Calculated properties

crystal  symmetry  theory  remark  E_form [eV/atom]  experiment
Pb2SnSe2Te  I4/mmm  MACE-MPA-0 (machine-learned potential)  -  -0.48  -
Li4CaN2  I41/amd  PBE+D3  doubtful: it includes the strain energy of another functional's geometry  -0.63  -
Mo2Se3Te  Cm  PBE+D3(BJ)  -  -0.57  -
CoCu2Au3In6  P2/m  PBEsol  -  -0.02  -
TiNbSi4  P21/m  SevenNet-0 (machine-learned potential)  -  -0.57  -
Ti2VC3  Immm  rev-vdW-DF2  doubtful: it includes the strain energy of another functional's geometry  -0.83  -
Zn5SSe2Te2  R3m  PBEsol  -  -0.55  -
Li4MnVCo2P4  I-42m  PBE  -  -0.68  -
NaLiNb2O6  R3  PBEsol  -  -2.57  -
Ni2GeSi  Pmn21  PBE  -  -0.40  -
B2 RhAl  Pm-3m  PET-OMAD-S (machine-learned potential)  -  -1.10  formation enthalpy -212.7 kJ/mol (powder, direct synthesis calorimetry)
Cu6In3Al2GaO12  P-31m  MACE-MPA-0 (machine-learned potential)  -  -1.54  -